Simulation summary

compound	symmetry	system	theory	remark	result	measured
N3WY	R3c	under uniaxial strain of -3% in the [11-20] direction, other dimensions fixed	hybrid DFT (HSE06)	-	calculated direct gap E_g,dir 2.527 eV	-
AgScSeTe	R-3m	-	DFT-PBEsol	without LO-TO splitting	highest-frequency Γ mode without LO–TO splitting 223 1/cm	-
Al2As2GaSb	Imm2	-	PBEsol+D3(BJ)	-	heat of formation -0.2 eV atom⁻¹	-
CaCd2Sr	Fm-3m	-	hybrid DFT (HSE06)	-	average volume per atom 31 Å^3/atom	-
Be2Cd2S3Se	P3m1	-	PET-OMat-S (machine-learned potential)	-	frequency of the lowest Γ-point optical mode (negative values denote imaginary frequencies) 38.81 1/cm; lattice thermal conductivity at room temperature, averaged over x, y and z 3.352 W/m-K; phonon thermal conductivity perpendicular to the c-axis at room temperature 3.307 W/m-K; lattice thermal conductivity κ_L along c at room temperature 3.442 W/m-K; mean phonon thermal conductivity κ_ph at room temperature, excluding phonon-isotope scattering 3.401 W/m-K	-
Ta2P3	P-6m2	-	rev-vdW-DF2	-	DOS near E_F (about ±0.2 eV) 0.571 states/eV per atom	-
SnSe2	I-42d	-3% uniaxial strain along [110]	vdW-DF2	doubtful: it relaxed to a cell whose proportions differ from the given one's by over 8%	average volume per atom 35 Å^3/atom	unstrained SnSe2 (P-3m1): volume 25.74 Å³/atom (diffraction)
BaPbTe2	R-3m	-	DFT (r2SCAN)	-	heat of formation -1.3 eV atom⁻¹	-
AgAuNb10	C2/m	-	DFT-PBEsol	-	average volume per atom 17 Å^3/atom	-
Br2Cl4InRbSn	C2	-	DFT-PBEsol	-	electron effective mass 1.00 m₀	-
Ca2ScO3	Immm	-	MS1	-	heat of formation -3.0 eV atom⁻¹	-
alpha-PtO2	P-3m1	-	rev-vdW-DF2	-	average volume per atom 12 Å^3/atom	-
Al4BiInSb4	Cm	-	PET-MAD-S 1.6+D3(BJ) (machine-learned potential)	-	compression modulus 49 GPa	-
AuNi3	Pm-3m	-	MACE-MPA-0 (machine-learned potential)	-	heat of formation 0.1 eV atom⁻¹	-
CuSnZr	P6_3mc	biaxial ε_∥ = +1.5%, (0001) plane	DFT (LDA)	-	average volume per atom 18 Å^3/atom	-
Mg3S2Se	Cc	-	PBE0	-	average volume per atom 24 Å^3/atom	-
CGe4Sn	Imm2	P = 3 GPa	DFT (r2SCAN)	-	DOS near E_F (about ±0.2 eV) 0.117 states/eV per atom	-
AsCdNTh	R-3m	-1.5% uniaxial strain parallel to [11-20]	SevenNet-0+D3(BJ) (machine-learned potential)	without LO-TO splitting	highest-frequency Γ mode without LO–TO splitting 542 1/cm	-
GaPbO3	P-31m	-	DFT-PBEsol	-	single-crystal elastic constant C44 10.71 GPa; Poisson's ratio from the Hill-averaged bulk and shear moduli 0.342; aggregate compressional wave velocity V_P 3.991 km s⁻¹; v_t (polycrystal) 1.958 km s⁻¹; elastic-constant Debye temperature T_D 260.1 K	-
SeTa2	P4/nmm	+1.6% uniaxial strain parallel to [100]	optB88-vdW	-	calculated energy gap 0.0 eV	unstrained SeTa2 (P4/nmm): band gap 0 eV (a metal, no gap)
AlO6Pb2Ta	Fm-3m	-	DFT (r2SCAN)	-	average volume per atom 12 Å^3/atom	-
AsPRu	Pmn2_1	biaxial ε_∥ = +3%, (001) plane	BEEF-vdW	-	ΔE vs. the undeformed cell 30.19 meV atom⁻¹; direction-averaged in-plane stress σ_ip (positive for tension) 9.601 GPa	-
PdPtSi2TiZr	I2_12_12_1	-	DFT-PBEsol	doubtful	mean electronic dielectric constant ε_∞ 18.42; directionally averaged long-wavelength refractive index 4.292	-
Zn2Y6Ga3Si	I4mm	-	r²SCAN+SOC	-	average volume per atom 22 Å^3/atom	-